crystal	symmetry	system	theory	remark	result	measured
GaS	R-3m	zinc incorporated on the gallium sublattice (ZnGa), under +2.4% of biaxial strain in the (0001) plane, 1 in 14	PBE+D3(BJ)	-	cell length a 3.703 Å; c lattice constant 22.34 Å; mean distance between the dopant and its 4 nearest neighbours 2.385 Å; per-atom volume change ΔV/V<sub>0</sub> -1.568 %	-
Sn<sub>3</sub>Si<sub>2</sub>GeO<sub>12</sub>	P1	-	GGA-PBE	-	heat of formation -1.85 eV per atom	-
Ni2MnGa	I4/mmm	-	LDA	-	density of states N(E) averaged over approximately E<sub>F</sub> ± 0.2 eV 0.447 states/eV per atom; average v<sub>F</sub> 4.602 10⁵ m/s; spin polarisation in the vicinity of the Fermi level 4.22 %; maximum local spin moment 3.419 μ_B	Ni2MnGa (L2_1, Fm-3m): ordered moment = 2.74 μB (for Mn, extrapolated to 0 K, polarised neutron scattering)
MnSe	Fm-3m	(001) face, 5.2 Å film	MACE-MPA-0 (machine-learned potential)	not the ground state	surface formation energy 0.20 J/m²	-
kesterite Cu<sub>2</sub>ZnGeTe<sub>4</sub>	-	neutral germanium-on-zinc antisite (GeZn), under +0.8% of biaxial strain in the (001) plane, 40-atom cell	LDA	doubtful: the moment doesn't fit the electron count, so bands are partly filled on this k-mesh	total spin magnetic moment of the cell 0.706 μ_B; maximum local spin moment 0.066 μ_B	-
SnSi<sub>2</sub>Ge<sub>3</sub>	P3m1	(11-20) face, 6.1 Å film, hydrogen-capped	GGA-PBEsol	-	computed band gap 1.40 eV	-
SrCaC2O6	R-3	-	MACE-MPA-0 (machine-learned potential)	-	volume 13.7 Å^3/atom	SrCaC2O6 (Pmc21): volume = 12.24 Å³/atom (diffraction)
ordered TlCl<sub>0.5</sub>Br<sub>0.5</sub>	R-3m	(11-20) face, 4.5 Å film	LDA	-	computed band gap 3.49 eV	-